{"formula": "Gd2CO5", "sg": "Cmcm", "xc": "PBE+U", "volume [Å³/atom]": 13}
{"formula": "orthorhombic-I HfO2", "xc": "PBEsol", "volume [Å³/atom]": 11, "measured": "volume 11.04 Å³/atom (diffraction)"}
{"formula": "ordered Ta0.75Nb0.25C", "sg": "Pmm2", "xc": "PET-OMat-S (machine-learned potential)", "volume [Å³/atom]": 12}
{"formula": "ZrSi3C2Ge2", "sg": "P3m1", "xc": "PBEsol", "volume [Å³/atom]": 17}
{"formula": "Lu2GaInO6", "sg": "P-6m2", "xc": "MACE-MPA-0+D3(BJ) (machine-learned potential)", "volume [Å³/atom]": 13}
{"formula": "InAlAsSb", "sg": "R3m", "xc": "revPBE", "volume [Å³/atom]": 30}
{"formula": "Pb3SnTi2O9", "sg": "Cm", "xc": "LDA", "volume [Å³/atom]": 12}
{"formula": "PSe", "sg": "P-3m1", "case": "+2.25% uniaxial strain along [11-20]", "xc": "PET-OMat-S+D3(BJ) (machine-learned potential)", "volume [Å³/atom]": 20}